Computed values

crystal  symmetry  system  theory  remark  result  measured
triclinic C₁₀H₂₄Cu₂N₄O₈  P-1  at 2 GPa  r2SCAN+D4  not the ground state  net spin moment 0.04 μ_B/atom  -
monoclinic Ge₂C₃  C2/m  -  HSE06  -  theoretical band-gap energy 1.34 eV  -
monoclinic MnPt₂Pd₈  C2/m  no spin  PBEsol  -  DOS within ~0.4 eV of EF 1.652 states/eV per atom; energy difference ΔE with respect to the ferromagnetically initialised state 1339 meV per Mn atom  -
orthorhombic NiMoO₄  Cmcm  spins up-down-up-down  rVV10+U  -  highest spin moment of any atom 1.817 μB; energy relative to the FM-initialized state -2.627 meV per Ni atom  NiMoO4 (C2/m): ordered moment 1.62 μB (for Ni, 1.5 K, neutron powder diffraction)
cubic CrRuFeGa  F-43m  -  SCAN  -  V/N 12.6 Å3/atom  -
lithium niobate-type MgTiO₃  -  +2.25% uniaxial strain along [1-100]  r2SCAN+rVV10  -  theoretical minimum direct band gap 4.082 eV  unstrained MgTiO3 (R-3): band gap 3.7 eV (298 K)
trigonal InAlWO₆  P-31c  +1.2% biaxial strain in the (11-20) plane  r²SCAN  -  out-of-plane strain normal to (11-20) -0.881 %  -
C15 TaCo2  Fd-3m  -  SevenNet-l3i5 (machine-learned potential)  -  longitudinal wave velocity of the polycrystalline aggregate 5.299 km s⁻¹; S-wave velocity of the polycrystalline material 2.457 km s⁻¹; Debye temperature derived from elastic moduli 353.4 K  -
infinite-layer SrCuO₂  P4/mmm  -1.5% uniaxial strain along [001]  HSE06  -  theoretical band-gap energy 0.00 eV  unstrained SrCuO2 (phase not stated): optical gap 1.8 eV
monoclinic BiAlB₂O₆  C2  +1.12% shear strain between [100] and [010]  PBEsol  -  theoretical minimum direct band gap 4.437 eV  -
Cs2AgIrCl6  Fm-3m  -  r²SCAN  -  V/N 26.6 Å3/atom  -
triclinic C₆H₆N₂O₂Te  P-1  at 0.5 GPa  HSE06+D3(BJ)  -  electron effective mass m* 2.09 m_e  -
orthorhombic Lu₃AlO₆  Cmc2₁  -  HSE06  -  V/N 12.5 Å3/atom  -
hexagonal Lu  P6₃/mmc  -  HSE06  -  DOS within ~0.4 eV of EF 1.227 states/eV per atom  -
stannite Cu2CdGeSe4  I-42m  -1.5% biaxial strain in the (100) plane  HSE06  -  c-axis lattice parameter 10.99 Å; density 5.639 g/cm^3; average nearest-neighbor distance 2.427 Å; minimum distance from Cd to its nearest neighbors 2.664 Å; largest Cd–ligand distance in the first coordination shell 2.664 Å; out-of-plane strain normal to (100) 1.717 %  unstrained Cu2CdGeSe4 (I-42m): a = 5.747, c = 11.051 Å (powder X-ray diffraction); unstrained Cu2CdGeSe4 (α, stannite type, I-42m): density 5.45 g/cm³
B2PSb  R3m  -  PET-OMAD-S (machine-learned potential)  -  single-crystal elastic constant C44 82.23 GPa; Voigt-Reuss-Hill Poisson ratio ν_VRH 0.210; estimated Vickers hardness (empirical correlation) 13.90 GPa; longitudinal wave velocity of the polycrystalline aggregate 7.108 km s⁻¹; S-wave velocity of the polycrystalline material 4.306 km s⁻¹; Debye temperature derived from elastic moduli 580.0 K  -